Compound & Space group & System & Functional & Result & measured \\
\hline
Ni5Zn3Ge2 & R-3m, no. 166 & - & r2SCAN & heat of formation -0.23 eV per atom & - \\
NdCuO2 & P63/mmc & - & r2SCAN & Wulff-averaged surface energy 0.89 J m-2; flatness of the crystal's equilibrium form 1; elongation of the equilibrium crystal shape 1.93; ΔE_f (5 nm particle) -2.310 eV per atom & - \\
ZnAl2Se2S2 & P-4m2 & (001) surface & r²SCAN+rVV10 & surface energy per unit area 0.12 J m-2 & - \\
Ba2Pt2SiP & P21 & - & r2SCAN & volumetric mass density 8.30 g/cm³; energy relative to competing phases -5 meV atom⁻¹; cohesive energy 5.08 eV per atom; DOS at the Fermi level 0.29 per eV per atom & - \\
BiIO6 & R-3, no. 148 & - & r²SCAN+rVV10 & net spin moment 0.00 Bohr magnetons per atom & - \\
TlBaOBr & C2/m, no. 12 & - & DD-r²SCANH with spin-orbit coupling & calculated bandgap 3.68 eV & - \\
Cs2Mg2(SO4)3 & P213, no. 198 & - & HSE06 & calculated bandgap 7.95 eV & - \\
HgSO4 & Pmn21 & - & r2SCAN & net spin moment 0.00 Bohr magnetons per atom & - \\
LaThTe6 & Amm2, no. 38 & - & vdW-DF3-opt2 & volumetric mass density 7.46 g/cm³; energy relative to competing phases -23 meV atom⁻¹; DOS at the Fermi level 0.24 per eV per atom & - \\
KSnF3 & Pnma, no. 62 & - & r2SCAN & cell volume per atom 19.1 A^3/atom & KSnF3 (P-1): volume = 19.00 Å³/atom (293 K, diffraction) \\
hexagonal Pd2Ge & - & - & r2SCAN & volumetric mass density 10.50 g/cm³; energy relative to competing phases -77 meV atom⁻¹; cohesive energy 4.55 eV per atom; DOS at the Fermi level 0.21 per eV per atom & density = 10.69 g/cm³ (Fe2P type, X-ray density) \\
La8In2N5 & Cmmm, no. 65 & - & PBE & heat of formation -0.98 eV per atom & - \\
BiBO3 & P21/c, no. 14 & - & evGW0 & calculated bandgap 5.04 eV & - \\
SrAg2Si2 & I4/mmm, no. 139 & (112) face & PBE & workfunction 3.92 eV & - \\
tin-doped Al36Ga10B2N48 subjected to −1.5% strain & - & - & HSE (32% exact exchange) & energy relative to the unstrained binaries 105 meV per cation & - \\
Hf2Pd & I4/mmm & (001) surface, another cut & PBE & surface energy per unit area 1.71 J m-2 & - \\